Relaxed structures from a DFT study of Cd on Zr's site in ZrSiO4 (I41/amd)

They can include metastable forms and reference structures, such as a clean host or a free molecule. Learned potentials proposed many of the starting structures, and made any amorphous part.

A periodic cell (CdO64Si16Zr15, charge +2), relaxed in HSE06 with forces of up to 0.19 eV/Å left:
96
Lattice="6.6226 -6.6226 5.988 6.6226 6.6226 5.988 -6.6226 -6.6226 5.988" pbc="T T T"
O -1.233 -1.509 2.623
O 1.226 -1.524 2.621
Si -0.002 -1.596 3.658
Zr 3.284 1.642 3.759
O -0.012 -3.176 4.114
O 3.269 -2.867 4.153
O 3.309 -0.44 4.163
O -0.016 -0.595 4.899
Si 3.247 -1.66 5.248
Zr 0 -5.126 5.326
O -4.51 -4.974 5.65
O -2.075 -4.962 5.691
O 2.079 -4.967 5.694
O 4.515 -4.961 5.681
O 4.604 1.609 5.694
O 2.134 1.651 5.67
O 1.983 -1.73 6.267
O 4.39 -1.594 6.372
Si -3.315 -4.948 6.74
Zr 6.63 5.058 6.732
Si 3.307 -4.962 6.763
Si 3.35 1.641 6.751
Zr 0.023 -1.573 6.859
Cd 6.455 -1.898 6.972
O 0.006 -3.713 7.06
O -0.014 -6.169 7.234
O 6.615 -6.236 7.183
O 6.678 -3.927 7.181
O 6.614 2.884 7.243
O 3.284 -6.178 7.846
O -3.286 -6.145 7.84
O 3.326 -3.753 7.849
O -3.39 -3.696 7.783
O 3.258 0.435 7.83
O 3.371 2.873 7.805
Zr -3.322 -8.275 8.226
Zr 3.323 -8.282 8.2
Si -0.016 -4.871 8.208
Si 6.625 -5.06 8.292
Zr 3.33 -1.648 8.258
O -1.225 -8.301 8.647
O 1.235 -8.31 8.666
O -1.214 -1.587 8.697
O 1.218 -1.591 8.682
Si 6.618 2.336 8.749
O 7.891 -1.622 8.789
O 5.314 -1.643 8.881
O -1.235 -4.768 9.281
O 1.181 -4.844 9.311
O 5.382 1.476 9.292
O 7.872 1.503 9.296
O 7.828 -5.063 9.38
O 5.413 -5.038 9.371
Si -0.004 -8.467 9.651
Zr 3.317 -4.943 9.745
Si 0.008 -1.515 9.742
Zr 3.303 1.615 9.734
Si 6.633 -1.673 9.791
Zr 9.935 1.656 9.761
O 3.425 -9.513 10.114
O 3.274 -7.059 10.213
O 3.266 -2.888 10.184
O 9.961 -2.883 10.182
O 3.269 -0.438 10.184
O 9.961 -0.439 10.184
O -0.097 -6.895 10.522
O -0.014 -9.506 10.807
O 0.009 -2.723 10.831
O 0.011 -0.349 10.834
O 6.651 -2.912 10.854
O 6.646 -0.491 10.92
Zr -0.027 -4.661 11.131
Si 3.487 -8.319 11.181
Si 3.309 -1.661 11.241
Zr 0.004 -11.556 11.28
Zr 6.62 -4.968 11.264
Si 9.937 -1.661 11.25
O 4.499 -4.961 11.666
O 2.036 -4.924 11.66
O 0.327 -6.769 11.752
O 2.208 -8.422 12.285
O 4.634 -8.356 12.294
O 2.097 -1.658 12.322
O 4.528 -1.66 12.316
O 8.725 -1.659 12.328
O 11.162 -1.66 12.308
Si 3.27 -4.971 12.734
Zr 6.623 -1.684 12.729
O 6.625 -6.144 13.164
O 6.617 -3.738 13.167
O 3.285 -6.237 13.752
O 3.273 -3.768 13.824
Zr 3.301 -8.264 14.312
Si 6.616 -4.938 14.257
O 5.386 -4.957 15.303
O 7.837 -4.923 15.311

A periodic cell (CdO64Si16Zr15, charge -1, net moment 1 μB), relaxed in HSE06 with forces of up to 0.14 eV/Å left:
96
Lattice="6.6226 -6.6226 5.988 6.6226 6.6226 5.988 -6.6226 -6.6226 5.988" pbc="T T T"
O -1.231 -1.658 2.672
O 1.221 -1.658 2.671
Si -0.004 -1.658 3.731
Zr 3.313 1.649 3.738
O 3.303 -2.871 4.152
O 3.303 -0.441 4.152
O 0 -2.875 4.804
O 0 -0.44 4.803
Zr 0.001 -4.949 5.246
Si 3.286 -1.656 5.234
O -4.513 -4.984 5.649
O 4.515 -4.988 5.647
O 4.514 1.679 5.646
O -2.088 -4.965 5.666
O 2.092 -4.968 5.666
O 2.091 1.655 5.666
O 2.039 -1.656 6.278
O 4.422 -1.655 6.358
Si -3.309 -4.969 6.733
Si 3.313 -4.972 6.735
Zr 0.02 -1.657 6.725
Cd 6.611 -1.659 6.696
Si 3.312 1.661 6.735
Zr 6.62 4.965 6.722
O 6.638 -3.844 7.123
O 0.002 -3.745 7.148
O 6.638 0.526 7.126
O -0.002 -6.172 7.175
O 6.619 -6.246 7.19
O 6.62 2.93 7.189
O -3.314 -6.185 7.808
O 3.315 -6.189 7.81
O -3.296 -3.758 7.814
O 3.308 -3.761 7.813
O 3.308 0.45 7.812
O 3.314 2.878 7.81
Zr -3.317 -8.279 8.225
Zr 3.308 -8.279 8.234
Si 0 -4.951 8.241
Si 6.624 -5 8.23
Zr 3.316 -1.655 8.199
Si 6.625 1.685 8.231
O -1.225 -8.279 8.62
O 1.219 -8.278 8.621
O 1.228 -1.656 8.647
O -1.194 -1.658 8.652
O 5.369 -1.653 8.774
O 7.896 -1.682 8.876
O 5.41 -4.975 9.319
O 7.838 -4.976 9.32
O -1.231 -4.92 9.293
O 1.229 -4.927 9.294
O 5.41 1.662 9.319
O 7.838 1.66 9.32
Si -0.003 -8.279 9.711
Zr 3.308 -4.964 9.728
Si 0.024 -1.657 9.737
Zr 3.309 1.652 9.729
Zr 9.938 1.66 9.728
Si 6.542 -1.658 9.83
O 9.905 -2.864 10.133
O 3.307 -0.436 10.15
O 9.919 -0.442 10.134
O 3.306 -9.493 10.157
O 3.306 -7.065 10.157
O 3.308 -2.876 10.15
O 0 -9.577 10.647
O -0.001 -6.981 10.648
O 0.009 -2.875 10.803
O 0.009 -0.439 10.803
O 6.609 -2.885 10.864
O 6.611 -0.43 10.863
Zr 0.004 -11.555 11.24
Si 3.327 -8.279 11.239
Zr 0.004 -5.005 11.24
Zr 6.623 -4.989 11.233
Si 3.307 -1.656 11.218
Si 9.921 -1.652 11.219
O 2.11 -4.952 11.637
O 4.535 -4.971 11.654
O 4.588 -8.278 12.276
O 2.098 -1.656 12.3
O 4.526 -1.656 12.291
O 8.711 -1.654 12.295
O 11.14 -1.657 12.285
O 2.205 -8.279 12.392
Si 3.313 -4.966 12.721
Zr 6.62 -1.655 12.765
O 6.624 -6.19 13.136
O 6.623 -3.763 13.162
O 3.324 -6.177 13.801
O 3.309 -3.75 13.796
Zr 3.391 -8.277 14.178
Si 6.624 -4.983 14.229
O 5.393 -5.013 15.28
O 7.853 -5.009 15.282

A periodic cell (CdO64Si16Zr15, charge +1, net moment 1 μB), relaxed in DD-RSH-CAM with forces of up to 0.20 eV/Å left:
96
Lattice="6.6226 -6.6226 5.988 6.6226 6.6226 5.988 -6.6226 -6.6226 5.988" pbc="T T T"
O -1.223 -1.52 2.614
O 1.218 -1.526 2.612
Si -0.002 -1.588 3.648
Zr 3.295 1.657 3.75
O -0.003 -3.154 4.109
O 3.264 -2.864 4.156
O 3.324 -0.449 4.172
O 0.007 -0.588 4.88
Zr 0 -5.13 5.336
Si 3.255 -1.666 5.255
O -4.505 -4.974 5.671
O -2.082 -4.969 5.704
O 2.083 -4.977 5.704
O 4.507 -4.971 5.675
O 4.608 1.643 5.696
O 2.149 1.655 5.675
O 1.991 -1.716 6.269
O 4.402 -1.633 6.371
Zr 6.62 5.062 6.727
Si -3.311 -4.963 6.758
Si 3.31 -4.964 6.76
Zr 0.002 -1.573 6.846
Si 3.362 1.652 6.753
Cd 6.602 -1.919 6.968
O 0.011 -3.727 7.066
O -0.011 -6.163 7.237
O 6.621 -6.248 7.192
O 6.634 -3.959 7.177
O 6.62 2.894 7.261
O -3.292 -6.173 7.835
O 3.292 -6.172 7.84
O -3.337 -3.77 7.85
O 3.329 -3.767 7.848
O 3.291 0.449 7.826
O 3.369 2.87 7.816
Zr -3.328 -8.278 8.225
Zr 3.322 -8.276 8.232
Si -0.005 -4.874 8.212
Zr 3.353 -1.649 8.243
Si 6.623 -5.074 8.293
O -1.224 -8.34 8.63
O 1.212 -8.315 8.652
O -1.213 -1.584 8.674
O 1.209 -1.586 8.678
O 7.896 -1.648 8.847
Si 6.622 2.365 8.767
O 5.34 -1.651 8.854
O -1.205 -4.78 9.293
O 1.187 -4.833 9.308
O 5.388 1.524 9.322
O 7.86 1.53 9.323
O 7.82 -5.055 9.378
O 5.425 -5.05 9.377
Si -0.014 -8.483 9.639
Zr 3.326 -4.965 9.747
Si -0.004 -1.509 9.723
Zr 3.304 1.638 9.75
Zr 9.943 1.638 9.75
Si 6.621 -1.679 9.801
O 3.365 -9.488 10.135
O 3.296 -7.072 10.17
O 3.275 -2.883 10.178
O 9.962 -2.886 10.187
O 3.284 -0.441 10.178
O 9.954 -0.441 10.181
O -0.119 -6.909 10.464
O -0.003 -9.519 10.787
O -0.001 -2.71 10.817
O -0.002 -0.353 10.823
O 6.626 -2.908 10.867
O 6.623 -0.499 10.925
Zr -0.01 -4.643 11.119
Si 3.378 -8.297 11.243
Si 3.306 -1.661 11.232
Si 9.933 -1.66 11.236
Zr 0.003 -11.561 11.282
Zr 6.625 -4.971 11.269
O 0.143 -6.769 11.708
O 4.487 -4.967 11.668
O 2.035 -4.944 11.67
O 4.652 -8.345 12.244
O 2.092 -1.658 12.301
O 4.514 -1.662 12.311
O 8.727 -1.659 12.321
O 11.149 -1.656 12.302
O 2.241 -8.29 12.365
Si 3.267 -4.964 12.74
Zr 6.619 -1.695 12.729
O 6.628 -6.14 13.16
O 6.628 -3.753 13.168
O 3.325 -6.175 13.806
O 3.26 -3.753 13.81
Zr 3.261 -8.275 14.227
Si 6.624 -4.946 14.255
O 5.408 -4.945 15.305
O 7.838 -4.942 15.308

A periodic cell (CdO64Si16Zr15), relaxed in DD-RSH-CAM with forces of up to 0.16 eV/Å left:
96
Lattice="6.6226 -6.6226 5.988 6.6226 6.6226 5.988 -6.6226 -6.6226 5.988" pbc="T T T"
O -1.193 -1.701 2.655
O 1.225 -1.667 2.724
Si -0.019 -1.674 3.757
Zr 3.312 1.637 3.759
O 3.305 -2.849 4.157
O 3.28 -0.443 4.166
O -0.093 -0.473 4.84
O -0.085 -2.868 4.85
Zr -0.008 -4.981 5.243
Si 3.232 -1.651 5.246
O 4.509 -4.948 5.645
O -4.506 -4.952 5.663
O -2.1 -4.939 5.676
O 2.093 -4.909 5.652
O 2.111 1.643 5.675
O 4.527 1.636 5.655
O 1.977 -1.668 6.266
O 4.358 -1.612 6.366
Si 3.307 -4.931 6.721
Zr 0.001 -1.673 6.733
Si 3.328 1.642 6.742
Si -3.31 -4.941 6.752
Zr 6.667 4.966 6.76
Cd 6.448 -1.755 6.883
O 6.66 -3.899 7.127
O 6.608 0.541 7.066
O 6.626 -6.264 7.215
O 0.045 -6.18 7.167
O -0.052 -3.761 7.187
O 6.643 2.911 7.179
O -3.291 -6.159 7.824
O 3.309 -6.156 7.758
O -3.341 -3.741 7.846
O 3.313 -3.738 7.821
O 3.295 0.451 7.836
O 3.354 2.86 7.797
Zr 3.368 -8.272 8.156
Si 6.616 1.657 8.22
Zr -3.297 -8.262 8.265
Si 0.014 -4.982 8.251
Si 6.64 -5.023 8.252
Zr 3.332 -1.633 8.268
O 1.271 -8.431 8.539
O -1.194 -1.657 8.649
O 1.215 -1.661 8.647
O -1.146 -8.174 8.721
O 7.923 -1.668 8.764
O 5.337 -1.658 8.86
O 5.428 -4.958 9.325
O 7.836 -5.015 9.346
O 1.232 -4.932 9.31
O 5.411 1.642 9.308
O 7.816 1.659 9.312
O -1.163 -5.062 9.366
Si 0.123 -8.472 9.651
Zr 3.331 -4.909 9.705
Si 0.023 -1.654 9.729
Zr 3.301 1.654 9.733
Zr 9.933 1.683 9.728
Si 6.653 -1.663 9.766
O 3.425 -7.01 9.997
O 3.246 -9.455 10.106
O 3.29 -2.851 10.193
O 10.019 -2.872 10.191
O 3.285 -0.423 10.196
O 9.998 -0.434 10.187
O -0.038 -9.641 10.674
O 0.673 -7.219 10.708
O 0.016 -2.864 10.808
O 0.021 -0.463 10.814
O 6.668 -0.451 10.848
O 6.669 -2.871 10.855
Si 3.186 -8.171 11.051
Zr 6.62 -4.975 11.243
Si 9.986 -1.651 11.243
Zr -0.001 -11.613 11.252
Zr 0.039 -4.887 11.283
Si 3.33 -1.638 11.258
O 1.617 -7.817 11.604
O 2.126 -4.941 11.645
O 4.526 -4.985 11.666
O 8.767 -1.651 12.279
O 11.189 -1.653 12.309
O 4.543 -1.645 12.334
O 4.075 -8.253 12.362
O 2.134 -1.648 12.351
Si 3.317 -4.966 12.74
Zr 6.653 -1.664 12.71
O 6.608 -6.206 13.137
O 6.592 -3.785 13.163
O 3.252 -6.173 13.822
O 3.339 -3.748 13.81
Si 6.612 -5.006 14.228
Zr 3.325 -8.262 14.37
O 5.39 -5.046 15.277
O 7.837 -5.014 15.279

A periodic cell (CdO64Si16Zr15, charge -1, net moment 1 μB), relaxed in DD-RSH-CAM with forces of up to 0.13 eV/Å left:
96
Lattice="6.6226 -6.6226 5.988 6.6226 6.6226 5.988 -6.6226 -6.6226 5.988" pbc="T T T"
O -1.226 -1.658 2.676
O 1.21 -1.658 2.671
Si -0.006 -1.658 3.733
Zr 3.317 1.651 3.739
O 3.295 -2.864 4.148
O 3.294 -0.448 4.147
O -0.001 -2.868 4.804
O -0.001 -0.446 4.804
Zr 0 -4.948 5.245
Si 3.271 -1.656 5.227
O 4.508 -4.983 5.649
O 4.508 1.673 5.648
O -4.504 -4.979 5.651
O -2.094 -4.962 5.665
O 2.099 -4.97 5.666
O 2.099 1.658 5.665
O 2.034 -1.656 6.271
O 4.395 -1.655 6.352
Si -3.307 -4.968 6.733
Si 3.313 -4.973 6.736
Zr 0.025 -1.657 6.726
Cd 6.589 -1.66 6.657
Si 3.312 1.661 6.735
Zr 6.619 4.965 6.725
O 6.642 -3.857 7.124
O 0.003 -3.753 7.15
O 6.646 0.538 7.128
O 0.002 -6.163 7.174
O 6.62 -6.243 7.191
O 6.62 2.927 7.191
O -3.315 -6.176 7.807
O 3.315 -6.183 7.81
O -3.289 -3.764 7.814
O 3.306 -3.768 7.813
O 3.306 0.457 7.812
O 3.314 2.872 7.81
Zr -3.319 -8.279 8.222
Zr 3.308 -8.279 8.233
Si 0.002 -4.952 8.242
Si 6.625 -5.004 8.231
Zr 3.323 -1.655 8.201
Si 6.626 1.689 8.232
O -1.217 -8.279 8.612
O 1.211 -8.279 8.613
O -1.174 -1.657 8.652
O 1.229 -1.657 8.65
O 5.378 -1.653 8.751
O 7.898 -1.679 8.92
O 5.417 -4.978 9.318
O 7.832 -4.974 9.32
O -1.22 -4.924 9.294
O 1.223 -4.929 9.296
O 5.417 1.665 9.318
O 7.832 1.658 9.321
Si -0.003 -8.279 9.7
Zr 3.308 -4.962 9.729
Si 0.035 -1.657 9.739
Zr 3.308 1.65 9.729
Zr 9.941 1.659 9.729
Si 6.496 -1.657 9.843
O 9.914 -2.854 10.131
O 9.93 -0.45 10.134
O 3.305 -9.485 10.161
O 3.305 -7.072 10.16
O 3.308 -2.87 10.155
O 3.307 -0.442 10.155
O 0.001 -9.567 10.64
O 0 -6.991 10.64
O 0.012 -2.869 10.803
O 0.012 -0.445 10.803
O 6.593 -2.877 10.866
O 6.588 -0.437 10.867
Zr 0.005 -11.552 11.241
Si 3.328 -8.278 11.244
Zr 0.005 -5.008 11.241
Zr 6.623 -4.991 11.233
Si 3.303 -1.656 11.22
Si 9.928 -1.652 11.218
O 2.119 -4.956 11.639
O 4.529 -4.973 11.653
O 4.589 -8.278 12.275
O 2.103 -1.657 12.303
O 4.513 -1.657 12.293
O 8.718 -1.653 12.287
O 11.134 -1.657 12.29
O 2.222 -8.277 12.406
Si 3.316 -4.967 12.721
Zr 6.617 -1.656 12.765
O 6.626 -6.183 13.138
O 6.625 -3.772 13.161
O 3.332 -6.171 13.801
O 3.308 -3.759 13.795
Zr 3.425 -8.277 14.174
Si 6.626 -4.983 14.229
O 5.403 -5.01 15.281
O 7.846 -5.006 15.283

A periodic cell (CdO64Si16Zr15, charge -2), relaxed in DD-RSH-CAM:
96
Lattice="6.6226 -6.6226 5.988 6.6226 6.6226 5.988 -6.6226 -6.6226 5.988" pbc="T T T"
O -1.217 -1.656 2.679
O 1.217 -1.656 2.68
Si 0 -1.657 3.742
Zr 3.317 1.66 3.742
O 3.298 -2.864 4.154
O 3.298 -0.45 4.153
O 0 -2.873 4.805
O 0 -0.44 4.804
Zr -0.001 -4.968 5.241
Si 3.268 -1.656 5.241
O -4.508 -4.973 5.652
O -2.099 -4.965 5.667
O 2.1 -4.965 5.667
O 4.508 -4.972 5.652
O 2.099 1.651 5.666
O 4.509 1.659 5.652
O 2.027 -1.657 6.277
O 4.403 -1.656 6.355
Si -3.312 -4.967 6.736
Si 3.312 -4.967 6.736
Zr 0 -1.656 6.747
Cd 6.623 -1.656 6.736
Si 3.312 1.654 6.735
Zr 6.623 4.965 6.725
O 6.623 -3.876 7.116
O 0.001 -3.763 7.148
O 6.623 0.564 7.117
O 6.623 -6.253 7.195
O 0.001 -6.17 7.168
O 6.623 2.939 7.196
O -3.314 -6.18 7.805
O 3.315 -6.179 7.805
O -3.307 -3.771 7.82
O 3.307 -3.771 7.82
O 3.307 0.458 7.819
O 3.315 2.867 7.804
Zr -3.311 -8.28 8.227
Zr 3.312 -8.28 8.23
Si 0 -4.959 8.237
Si 6.623 -5.012 8.23
Zr 3.356 -1.656 8.222
Si 6.623 1.699 8.232
O -1.214 -8.279 8.609
O 1.215 -8.279 8.608
O -1.211 -1.657 8.655
O 1.212 -1.657 8.655
O 5.332 -1.657 8.824
O 7.915 -1.657 8.825
O 5.416 -4.981 9.318
O 7.83 -4.981 9.318
O -1.222 -4.937 9.29
O 1.223 -4.937 9.289
O 5.415 1.668 9.318
O 7.831 1.668 9.318
Si 0 -8.279 9.7
Zr 3.306 -4.962 9.732
Si 0 -1.657 9.73
Zr 3.306 1.649 9.729
Zr 9.94 1.649 9.728
Si 6.623 -1.656 9.76
O 3.325 -9.487 10.142
O 3.325 -7.071 10.141
O 3.281 -2.879 10.17
O 9.965 -2.879 10.171
O 3.281 -0.434 10.171
O 9.965 -0.434 10.171
O 0 -9.571 10.636
O 0 -6.987 10.635
O 0 -2.868 10.804
O 0 -0.445 10.804
O 6.623 -2.872 10.85
O 6.623 -0.442 10.851
Zr 0.001 -11.547 11.238
Si 3.356 -8.279 11.228
Zr 0.001 -5.013 11.24
Zr 6.622 -4.968 11.232
Si 3.303 -1.657 11.223
Si 9.943 -1.656 11.223
O 2.114 -4.963 11.64
O 4.524 -4.971 11.655
O 2.22 -8.279 12.343
O 4.596 -8.279 12.264
O 2.105 -1.656 12.311
O 4.515 -1.656 12.291
O 8.732 -1.656 12.292
O 11.14 -1.656 12.312
Si 3.311 -4.968 12.724
Zr 6.622 -1.657 12.723
O 6.623 -6.174 13.137
O 6.623 -3.765 13.157
O 3.316 -6.165 13.808
O 3.308 -3.755 13.793
Zr 3.267 -8.279 14.208
Si 6.623 -4.977 14.225
O 5.4 -4.998 15.277
O 7.846 -4.998 15.277

A periodic cell (CdO64Si16Zr15, charge -1, net moment 1 μB), relaxed in DD-RSH-CAM with forces of up to 0.23 eV/Å left:
96
Lattice="6.6226 -6.6226 5.988 6.6226 6.6226 5.988 -6.6226 -6.6226 5.988" pbc="T T T"
O -1.212 -1.656 2.68
O 1.208 -1.657 2.682
Zr 3.305 1.659 3.748
Si -0.003 -1.662 3.753
O 3.302 -2.861 4.152
O 3.301 -0.449 4.152
O -0.004 -2.883 4.809
O -0.004 -0.447 4.815
Zr 0.003 -4.971 5.236
Si 3.274 -1.655 5.242
O -4.506 -4.972 5.659
O -2.091 -4.969 5.664
O 2.099 -4.961 5.664
O 4.514 -4.972 5.656
O 2.104 1.651 5.666
O 4.516 1.681 5.656
O 2.033 -1.662 6.279
O 4.415 -1.644 6.355
Si -3.302 -4.968 6.737
Si 3.312 -4.966 6.735
Zr -0.004 -1.663 6.749
Si 3.315 1.66 6.738
Zr 6.621 4.991 6.745
Cd 6.609 -1.686 6.809
O 6.627 -3.879 7.12
O 6.631 0.565 7.054
O 0.016 -6.185 7.172
O 6.627 -6.245 7.203
O -0.008 -3.77 7.171
O 6.626 2.932 7.184
O -3.305 -6.18 7.809
O 3.311 -6.179 7.804
O -3.286 -3.772 7.824
O 3.305 -3.769 7.821
O 3.301 0.461 7.819
O 3.317 2.871 7.808
Zr -3.338 -8.28 8.222
Zr 3.33 -8.28 8.222
Si 0.018 -4.977 8.242
Si 6.627 -5.005 8.243
Zr 3.345 -1.652 8.224
Si 6.627 1.671 8.215
O -1.218 -8.311 8.595
O 1.215 -8.316 8.6
O -1.213 -1.643 8.657
O 1.209 -1.645 8.656
O 5.335 -1.655 8.817
O 7.91 -1.658 8.815
O -1.185 -5.012 9.333
O 5.42 -4.983 9.323
O 7.835 -4.985 9.323
O 1.223 -4.943 9.318
O 5.42 1.647 9.297
O 7.832 1.65 9.3
Si -0.006 -8.406 9.625
Zr 3.32 -4.957 9.729
Si -0.001 -1.622 9.72
Zr 3.313 1.65 9.729
Zr 9.939 1.651 9.731
Si 6.623 -1.66 9.756
O 3.321 -9.484 10.142
O 3.312 -7.07 10.136
O 3.272 -2.876 10.168
O 9.979 -2.879 10.166
O 3.273 -0.432 10.166
O 9.971 -0.434 10.165
O -0.108 -6.996 10.54
O 0.019 -9.533 10.707
O 6.624 -2.873 10.844
O -0.005 -2.836 10.804
O 0.001 -0.427 10.808
O 6.625 -0.446 10.843
Si 3.34 -8.275 11.227
Zr 6.624 -4.975 11.235
Si 3.299 -1.653 11.22
Si 9.949 -1.656 11.218
Zr 0.005 -11.578 11.261
Zr 0.008 -4.864 11.272
O 2.11 -4.952 11.645
O 4.522 -4.971 11.654
O 4.575 -8.282 12.27
O 2.188 -8.25 12.33
O 2.096 -1.653 12.309
O 4.51 -1.653 12.287
O 8.737 -1.657 12.285
O 11.15 -1.653 12.308
Si 3.313 -4.964 12.727
Zr 6.626 -1.661 12.676
O 6.623 -6.175 13.143
O 6.625 -3.766 13.157
O 3.326 -6.162 13.809
O 3.307 -3.752 13.794
Zr 3.272 -8.273 14.21
Si 6.626 -4.977 14.228
O 5.411 -4.97 15.292
O 7.841 -4.977 15.291

A periodic cell (CdO64Si16Zr15, charge +2), relaxed in DD-RSH-CAM with forces of up to 0.25 eV/Å left:
96
Lattice="6.6226 -6.6226 5.988 6.6226 6.6226 5.988 -6.6226 -6.6226 5.988" pbc="T T T"
O -1.225 -1.515 2.617
O 1.222 -1.526 2.615
Si 0.001 -1.594 3.648
Zr 3.285 1.64 3.758
O -0.009 -3.161 4.104
O 3.261 -2.859 4.153
O 3.307 -0.449 4.162
O -0.021 -0.606 4.889
Si 3.231 -1.659 5.246
Zr 0.001 -5.13 5.337
O -4.498 -4.96 5.655
O -2.079 -4.966 5.704
O 2.089 -4.97 5.703
O 4.511 -4.956 5.681
O 2.147 1.65 5.671
O 4.602 1.626 5.694
O 1.973 -1.72 6.263
O 4.362 -1.607 6.372
Zr 6.63 5.061 6.736
Si 3.312 -4.959 6.765
Si -3.312 -4.946 6.75
Si 3.357 1.647 6.753
Zr 0.022 -1.568 6.859
Cd 6.433 -1.927 6.971
O 0.005 -3.72 7.069
O -0.011 -6.162 7.235
O 6.618 -6.242 7.192
O 6.686 -3.949 7.177
O 6.619 2.888 7.261
O 3.293 -6.168 7.845
O -3.292 -6.143 7.842
O 3.329 -3.757 7.85
O -3.377 -3.711 7.802
O 3.278 0.447 7.831
O 3.368 2.87 7.807
Zr -3.323 -8.277 8.221
Zr 3.325 -8.277 8.197
Si -0.012 -4.873 8.212
Si 6.631 -5.067 8.293
Zr 3.33 -1.644 8.261
O -1.22 -8.326 8.636
O 1.227 -8.319 8.662
O -1.207 -1.584 8.701
O 1.209 -1.584 8.683
O 7.886 -1.636 8.792
Si 6.62 2.353 8.765
O 5.323 -1.646 8.881
O -1.221 -4.776 9.287
O 1.178 -4.839 9.312
O 5.39 1.506 9.318
O 7.867 1.529 9.322
O 7.823 -5.062 9.384
O 5.426 -5.031 9.371
Si -0.007 -8.482 9.639
Zr 3.324 -4.938 9.744
Si 0.009 -1.515 9.742
Zr 3.307 1.617 9.739
Si 6.635 -1.672 9.792
Zr 9.935 1.66 9.765
O 3.427 -9.501 10.121
O 3.303 -7.059 10.2
O 3.267 -2.877 10.183
O 9.964 -2.875 10.186
O 3.274 -0.442 10.185
O 9.96 -0.444 10.182
O -0.115 -6.914 10.494
O -0.011 -9.512 10.796
O 0.009 -2.717 10.83
O 0.012 -0.357 10.835
O 6.649 -2.902 10.859
O 6.645 -0.499 10.922
Zr -0.019 -4.652 11.126
Si 3.515 -8.306 11.166
Si 3.309 -1.659 11.24
Si 9.938 -1.657 11.248
Zr 0.007 -11.564 11.281
Zr 6.621 -4.963 11.265
O 0.244 -6.783 11.717
O 4.489 -4.963 11.667
O 2.039 -4.934 11.66
O 2.201 -8.378 12.251
O 4.629 -8.348 12.296
O 2.103 -1.658 12.318
O 4.52 -1.661 12.314
O 8.736 -1.655 12.326
O 11.151 -1.655 12.307
Si 3.264 -4.978 12.734
Zr 6.621 -1.692 12.729
O 6.625 -6.14 13.16
O 6.622 -3.75 13.167
O 3.269 -6.242 13.744
O 3.271 -3.784 13.826
Zr 3.297 -8.274 14.33
Si 6.618 -4.943 14.255
O 5.394 -4.962 15.299
O 7.831 -4.934 15.31

A periodic cell (CdO64Si16Zr15, charge -1, net moment 1 μB), relaxed in HSE06:
96
Lattice="6.6226 -6.6226 5.988 6.6226 6.6226 5.988 -6.6226 -6.6226 5.988" pbc="T T T"
O -1.215 -1.658 2.68
O 1.22 -1.657 2.679
Zr 3.302 1.662 3.742
Si 0.004 -1.662 3.753
O 3.304 -2.869 4.154
O 3.308 -0.44 4.15
O 0.004 -2.889 4.811
O 0.003 -0.439 4.815
Zr -0.003 -4.974 5.235
Si 3.285 -1.654 5.24
O -4.522 -4.972 5.656
O -2.093 -4.961 5.663
O 2.084 -4.97 5.662
O 4.512 -4.971 5.661
O 2.091 1.652 5.665
O 4.518 1.664 5.658
O 2.043 -1.661 6.285
O 4.446 -1.631 6.343
Si -3.312 -4.965 6.736
Si 3.3 -4.969 6.737
Si 3.307 1.655 6.739
Zr 6.626 4.987 6.744
Zr 0.003 -1.661 6.75
Cd 6.634 -1.671 6.781
O 6.618 -3.858 7.115
O 6.614 0.548 7.062
O -0.017 -6.194 7.166
O 6.619 -6.241 7.194
O 0.008 -3.764 7.173
O 6.619 2.932 7.184
O -3.313 -6.187 7.805
O 3.307 -6.189 7.809
O -3.301 -3.762 7.822
O 3.279 -3.768 7.828
O 3.292 0.452 7.823
O 3.315 2.877 7.806
Zr -3.325 -8.278 8.226
Zr 3.336 -8.28 8.224
Si -0.023 -4.982 8.239
Si 6.619 -4.995 8.238
Zr 3.348 -1.652 8.221
Si 6.618 1.667 8.218
O -1.222 -8.289 8.605
O 1.229 -8.298 8.595
O -1.217 -1.648 8.656
O 1.22 -1.647 8.657
O 5.324 -1.66 8.812
O 7.919 -1.656 8.812
O -1.229 -4.955 9.32
O 1.191 -5.025 9.332
O 5.404 -4.979 9.321
O 7.833 -4.978 9.321
O 5.406 1.648 9.302
O 7.833 1.646 9.3
Si 0.009 -8.364 9.635
Zr 3.321 -4.968 9.736
Si 6.622 -1.661 9.749
Si 0.001 -1.629 9.723
Zr 3.305 1.651 9.731
Zr 9.934 1.651 9.729
O 3.319 -9.492 10.14
O 3.325 -7.065 10.14
O 3.263 -2.889 10.166
O 9.976 -2.885 10.168
O 3.271 -0.428 10.166
O 9.976 -0.425 10.166
O 0.112 -6.987 10.566
O -0.012 -9.53 10.695
O 6.622 -2.882 10.839
O 0.006 -2.849 10.805
O -0.001 -0.425 10.811
O 6.62 -0.44 10.839
Si 3.345 -8.279 11.23
Zr 6.622 -4.974 11.236
Si 3.295 -1.657 11.219
Si 9.949 -1.654 11.219
Zr -0.005 -11.578 11.258
Zr -0.01 -4.882 11.271
O 2.1 -4.948 11.643
O 4.527 -4.971 11.652
O 2.193 -8.266 12.34
O 4.592 -8.286 12.27
O 2.089 -1.654 12.311
O 4.516 -1.66 12.286
O 8.728 -1.654 12.286
O 11.157 -1.655 12.31
Si 3.309 -4.964 12.726
Zr 6.62 -1.662 12.682
O 6.623 -6.181 13.147
O 6.62 -3.754 13.157
O 3.324 -6.169 13.808
O 3.305 -3.744 13.795
Zr 3.278 -8.276 14.21
Si 6.619 -4.972 14.23
O 5.398 -4.975 15.296
O 7.84 -4.97 15.297
